DFT results

1. CoNi3Pd2 (space group C2/m): r²SCAN maximum magnetic moment on an individual atom 2.12 μB, net magnetization 0.79 T, modulus of the electron spin polarization P(EF) 70 %, FM stabilisation energy against the most favourable competing order 36 meV per magnetic atom
2. HfMnP (space group Pnma, No. 62): r²SCAN cell volume per atom 14.3 A^3/atom
3. V2O5 (space group Cc, No. 9): r2SCAN+U theoretical direct band gap 2.19 eV; vs lab value: V2O5 (Pmmn): smallest direct gap = 2.3 eV (powder, diffuse reflectance)
4. LiLu2BiO6 (space group P2_1/c, No. 14): r²SCAN enthalpy of formation -2.57 eV per atom
5. MoAlSi (space group I4mm, No. 107): r²SCAN magnetic moment 0.00 μB/atom
6. Ba2La(CO3)3F (space group P21/m), (012) surface: r²SCAN surface formation energy 0.52 J m-2
7. Nb4Sb3Se4S4 (space group P-1, No. 2), (001) surface plane: r2SCAN+rVV10 work function 5.94 eV
8. spinel Mg2GeO4: an optimally tuned hybrid (PBE-based) optimally tuned short-range exact-exchange fraction 31.8 %, spread of the WF selected for tuning 0.86 Å²
9. V16N17 (space group P-6m2, No. 187): r²SCAN (remark: the magnetic order is undecided) maximum magnetic moment on an individual atom 0.23 μB, net magnetization 0.03 T, modulus of the electron spin polarization P(EF) 46 %, FM stabilisation energy against the most favourable competing order 0.0 meV per magnetic atom
10. Cd2Si2SbAs3 (space group C2, No. 5), (110) surface plane, against: TiO2: band alignment (HSE06, as a correction to r2SCAN+rVV10) CBO with respect to rutile TiO2 (HSE06, lowest-energy surface) 0.91 eV, hole barrier height from rutile TiO2 (HSE06) -3.17 eV, lowest energy barrier for charge injection from rutile-phase TiO2 with the HSE06 hybrid functional -3.17 eV
11. Y2CoIn (space group P4/mmm): r²SCAN magnetic moment 0.25 μB/atom
12. Ca16SmCu31O64 (space group P-1, No. 2): r²SCAN (remark: 4f moments left out) magnetic moment 0.00 μB/atom
13. chalcopyrite BeGeN2: HSE06 with spin-orbit coupling where it matters, over all directions me* 0.37 m0
14. Sr3V2Si3O12 (space group Ia-3d, No. 230): r2SCAN+U (remark: the magnetic order is undecided) maximum magnetic moment on an individual atom 1.58 μB, net magnetization 0.20 T, FM stabilisation energy against the most favourable competing order 0.0 meV per magnetic atom
15. Mg4Zn2As2Te3 (space group P63/mmc): HSE06 theoretical direct band gap 1.68 eV
16. Bi2Sn2S5 (space group P-3m1, No. 164): HSE06+D3 magnetic moment 0.00 μB/atom
17. Sr2Pd2Zn (space group Immm, No. 71): r²SCAN theoretical band gap 0.00 eV
18. Ga2Te5 (space group I4/m, No. 87), (110) surface plane: r2SCAN+rVV10 surface formation energy 0.33 J m-2
19. ZrPt3 (space group P63/mmc): r²SCAN density 17.24 g/cc, cohesive energy (E_coh) 6.78 eV per atom, total density of states (TDOS) at EF 0.178 per eV per atom
20. Ni3Al2Ge (space group P4/mmm, No. 123), (001) surface plane: r²SCAN (remark: on (001), O next to Ge, H to Ge and Ni) dissociative adsorption barrier of gas-phase H2O (r2SCAN) 0.77 eV, H2O dissociation barrier relative to the adsorbed molecule at the r2SCAN level 0.91 eV, r2SCAN transition-state energy for H2O dissociation 0.77 eV
21. Sc2TiB5 (space group Cmcm, No. 63): r²SCAN cell volume per atom 10.2 A^3/atom
22. TcSi15N31F (space group R3): r²SCAN elastic shear modulus 309 GPa, modulus of elasticity in tension 708 GPa
23. GdAg8Hg15ZnB7Se32 (space group P-4, No. 81): r2SCAN+rVV10 theoretical band gap 0.47 eV
24. Cu6AgAu5 (space group C2/m, No. 12), (221) surface plane: r²SCAN surface formation energy 1.13 J m-2
25. PaPdGa4Sb (space group P4/mmm): r²SCAN density 8.95 g/cc, energy above the lowest-energy combination of other phases 64 meV per atom, cohesive energy (E_coh) 3.91 eV per atom, total density of states (TDOS) at EF 0.62 per eV per atom
26. K6Ba2SrTe6 (space group R-3, No. 148): r2SCAN+rVV10 cell volume per atom 42.0 A^3/atom
27. Sr8HfIr4Ta3O24 (space group P-1), neutral O vacancy: r²SCAN total magnetic moment difference (cell with one vacancy minus perfect cell) -0.18 μB
28. Y7Cu15ZnTaO32 (space group P1, No. 1): r2SCAN+U (remark: the magnetic order is undecided) maximum magnetic moment on an individual atom 0.64 μB, net magnetization 0.02 T, FM stabilisation energy against the most favourable competing order -1 meV per magnetic atom
29. HgBeO2 (space group P2_1, No. 4): G0W0 from r2SCAN one-shot GW band gap 2.98 eV
30. VCr4Ga2Ge2C3 (space group R3m): LDA cell volume per atom 11.3 A^3/atom
31. Cu(NO3)2 (space group P-1, No. 2), (1-10) surface plane: r2SCAN+U+rVV10 surface formation energy 0.14 J m-2
32. Hf6Sn3C4 (space group P-6m2, No. 187), (0001) surface plane: r²SCAN surface formation energy 0.72 J m-2